First-principles data

When Pb2LaNbO6 (space group C2/m) is calculated with r2SCAN, the average Pb-site bond length (5 nearest neighbors) is 2.582 Å.
When ordered Si0.5Ge0.25Sn0.25 (space group Pmm2) is calculated with PBEsol, the lowest zone-center optical phonon frequency (negative if imaginary) is 72.71 1/cm.
We ran r2SCAN+D3(BJ) on CBr2Se4 (space group Pna21) and found that its lattice constant a is 20.88 Å, its cell length b is 4.161 Å, its unit cell dimension c is 8.684 Å, its density is 4.293 g/cc, its average nearest-neighbor distance is 2.126 Å and its shortest C–X distance (X in the first shell) is 1.836 Å. When it is measured, a = 21.169, b = 4.176, c = 8.496 Å (diffraction, on the paper's own axes).
We ran LDA on intermetallic AuNiSn (space group P-62m) and found that its electronic DOS in a window of about ±0.2 eV centered on the Fermi energy is 0.590 states/eV per atom.
When ReB3 (space group R-3m) (-3% biaxial strain in the (0001) plane) is calculated with SCAN, the electronic DOS in a window of about ±0.2 eV centered on the Fermi energy is 0.241 states/eV per atom.
We ran r2SCAN+D3(BJ) on VSn2S4Se2 (space group P-3m1) and found that its electronic DOS in a window of about ±0.2 eV centered on the Fermi energy is 0.355 states/eV per atom, its degree of spin polarisation around EF is 93.52 % and its largest on-site spin moment is 1.505 μB.
When intermetallic AgMg5 (space group I4/mcm) is calculated with PBEsol, the average volume per atom is 22.2 Å³/atom.
We ran r2SCAN on intermetallic CoAl6 (space group R-3m) and found that its electronic DOS in a window of about ±0.2 eV centered on the Fermi energy is 0.403 states/eV per atom, its degree of spin polarisation around EF is -15.08 % and its largest on-site spin moment is 0.978 μB.
We ran PBEsol on CaYFe2O5 (calcium yttrium iron oxide) (space group P4/mmm) and found that its transverse wave speed cT in a polycrystalline solid is 3.468 km s⁻¹ and its Debye characteristic temperature from elastic data is 516.0 K.
We ran r2SCAN+D3(BJ) on InSbSSe2 (space group P3m1) (uniaxial strain ∥ [11-20]: -0.5%) and found that its lattice constant a is 3.948 Å, its unit cell dimension c is 9.402 Å, its density is 5.604 g/cc, its average nearest-neighbor distance is 2.719 Å, its shortest Sb–X distance (X in the first shell) is 2.749 Å and its longest Sb–neighbour distance in the first coordination sphere is 2.904 Å.
When intermetallic Nb2MnPd9 (space group P4/mmm) is calculated with r2SCAN, the electronic DOS in a window of about ±0.4 eV centered on the Fermi energy is 0.544 states/eV per atom, the degree of spin polarisation around EF is 12.42 %, the GH is 86.65 GPa, the Young's modulus (Voigt–Reuss–Hill average) is 226.0 GPa, the elastic stiffness constant C11 is 279.9 GPa and the elastic stiffness constant C12 is 152.7 GPa.
When C10H8Cl2F2N2Pt (space group P-1) (under 0.5 GPa) is calculated with HSE06+D3(BJ) (remark: doubtful), the hole effective mass mh* harmonically averaged over directions is 8.310 m_0.
We ran PBEsol on α-La2WO6 (remark: without LO-TO splitting) and found that its top zone-centre optical mode is 876 1/cm.
When intermetallic MoPd3 (space group P63/mmc) is calculated with PET-OMat-S (machine-learned potential), the average volume per atom is 15.1 Å³/atom.
We ran rVV10 on C20H13Br2As (space group P-1) and found that its lowest zone-center optical phonon frequency (negative if imaginary) is 29.93 1/cm.
We ran rVV10 on CS2 (space group P42/mnm) (at 2 GPa) and found that its average volume per atom is 22.0 Å³/atom.